DFT results

crystal; space group; system; theory; remark; result; experiment
tetragonal Cu2BaP4; I4/mmm; -; GGA-PBEsol; -; "wavenumber of the lowest-lying optical phonon at the Brillouin zone centre (negative if imaginary) 71.94 1/cm; phonon contribution to the basal-plane electrical resistivity at 300 K 59.88 μΩ·cm; phonon-limited resistivity along the c axis at 300 K 95.69 μΩ·cm; λ 0.535; electron mean free path at 300 K 7.439 nm"; -
hexagonal Ag3Pd2Mg3; P-62m; -; SevenNet-0 (machine-learned potential); without LO-TO splitting; top zone-centre optical mode 262 1/cm; -
In3Ga2As2Bi3; R3m; -; SevenNet-0 (machine-learned potential); without LO-TO splitting; top zone-centre optical mode 196 1/cm; -
tetragonal Cu5Ta; P4/mmm; -; PET-MAD-S 1.6 (machine-learned potential); "doubtful: it relaxed to a cell whose proportions differ from the given one's by over 8%; without LO-TO splitting"; top zone-centre optical mode 231 1/cm; -
rhombohedral HfLu2MgO6; R3; -; r²SCAN; -; bulk elastic modulus 152 GPa; -
Cs2CdZrO4; I-4; -; LDA; -; average volume per atom 20.5 A^3/atom; -
cubic AgPdYMg; F-43m; -; GGA-PBEsol; -; ρ × λ parallel to the c axis 9.572 10⁻¹⁶ Ω m²; -
hexagonal LiSrAs; P-6m2; -; r²SCAN; -; average volume per atom 24.1 A^3/atom; LiSrAs (Pnma): volume 23.13 Å³/atom (295 K, diffraction)
trigonal Mo3TiSi2C6; P3m1; +1.5% uniaxial strain along [0001]; GGA-PBEsol; -; average volume per atom 11.9 A^3/atom; -
trigonal Zn2HgBe3Te6; P3m1; -; HSE; -; "density ρ 5.856 g cm⁻³; mean NN distance 2.526 Å; lattice constant a 4.189 Å; c-axis length 20.97 Å; mean distance between the beryllium site and the 4 closest atoms 2.511 Å"; -
monoclinic ordered Rb2PtSTe0.5Se0.5; Cm; -; PET-OMAD-S (machine-learned potential); without LO-TO splitting; top zone-centre optical mode 304 1/cm; -
Ag2ZnSiS4; I-42m; -; r²SCAN; -; "lattice constant a 5.254 Å; c-axis length 12.03 Å; density ρ 4.373 g cm⁻³; mean NN distance 2.271 Å"; Ag2ZnSiS4 (monoclinic, Pc): density 4.366 g/cm³ (calculated from X-ray cell)
AlGa2PAs2; I-4m2; +3% uniaxial strain along [100], other dimensions held; GGA-PBEsol; -; "E_strain 8.342 meV/atom; uniaxial stress (tension positive) 3.965 GPa"; -
zinc blende Si0.5Ge0.5; F-43m; +1.2% biaxial strain in the (111) plane; HSE; -; theoretical band gap E_g 1.10 eV; Si0.5Ge0.5 (alloy, amorphous): optical gap 1.45 eV (film, hydrogenated a-Si,Ge:H, about 50 at.% Ge, glow discharge, Tauc plot)
cubic SnCd; Pm-3m; on the lattice of InSn; HSE03; -; theoretical band gap E_g 0.00 eV; -
TaAgCo4; F-43m; -; PET-OMat-S (machine-learned potential); without LO-TO splitting; top zone-centre optical mode 346 1/cm; -
tetragonal NiRuW2; P4/mmm; -; LDA; -; "density of states within about 0.2 eV of the Fermi energy 0.548 states/eV per atom; avg. Fermi velocity v_F 5.205 10⁵ m/s"; -
tetragonal NiCoTe2O2; P4mm; -; GGA-PBEsol; -; "density of states within about 0.2 eV of the Fermi energy 0.646 states/eV per atom; degree of spin polarisation around E_F 4.79 %; G_H 21.64 GPa; Hill Young's modulus E_H 60.71 GPa; elastic tensor component C11 218.3 GPa; elastic tensor component C12 76.46 GPa"; -
tetragonal Ni4Fe; I4/m; -; GGA-PBEsol; without LO-TO splitting; top zone-centre optical mode 268 1/cm; -
trigonal Cd6S4SeTe; P3m1; -; r²SCAN+D4; -; average volume per atom 27.1 A^3/atom; -
orthorhombic BaSbAs; Cmmm; at 4.5 GPa; r²SCAN; doubtful; density of states within about 0.2 eV of the Fermi energy 0.274 states/eV per atom; -
tetragonal Ni3Zr5; P4/mmm; -; HSE; -; average volume per atom 18.0 A^3/atom; -
trigonal Sn2PtS5Se; P3m1; -; HSE06+D3(BJ); -; E_f -0.57 eV per atom; -
tetragonal ordered Mg0.4Cd0.6Se; I-4m2; +0.5% biaxial strain in the (001) plane; r²SCAN+rVV10; -; "E_strain 0.176 meV/atom; mean in-plane normal stress in the tension-positive convention 0.203 GPa"; -